Task: estimate the GGA-PBEsol result for RbFeIrAs<sub>2</sub> (I-4m2).
Answer: net spin moment 0.1 μB/atom

Q: What does r2SCAN+rVV10 give for Co<sub>2</sub>Ni<sub>4</sub>Pt<sub>3</sub> (C2/m)?
A: The net spin moment is 0.9 μB/atom.

Q: What does HSE give for CaOsRuO<sub>6</sub> (P312) (fixed SrOsRuO<sub>6</sub> cell) (remark: doubtful)?
A: The net spin moment is 0.0 μB/atom.

Experiment gives unstrained Co2FeAl (Fm-3m) a saturation moment per atom of 1.317 μB.
Q: What does r²SCAN give for Co<sub>2</sub>FeAl (Fm-3m) (-2% biaxial strain parallel to (001))?
A: The net spin moment is 1.3 μB/atom.

Q: What does LDA give for Fe<sub>2</sub>CrCSn (P4/mmm) (under uniaxial strain of -1.5% in the [001] direction) (remark: doubtful: the cells may be in different spin or electronic states, so their differences needn't come from the stated change)?
A: The net spin moment is 0.8 μB/atom.

Experimentally, unstrained Mn3Ge (D0_22, I4/mmm) has a saturation moment per atom of 0.23 μB (298 K, composition Mn3.4Ge).
Q: What does HISS give for hexagonal Mn<sub>3</sub>Ge (+2.4% biaxial strain parallel to (0001))?
A: The net spin moment is 3.3 μB/atom.

When unstrained MnNi3 (Cu3Au type, Pm-3m) is measured, the saturation moment per atom is 1.1 μB (0 K, ordered).
Task: estimate the GGA-PBEsol result for L12 MnNi<sub>3</sub> (-1.6% biaxial strain parallel to (001)).
Answer: net spin moment 1.1 μB/atom

Task: estimate the GGA-PBEsol result for Gd2CoIr5Pt4 (Immm).
Answer: net spin moment 1.3 μB/atom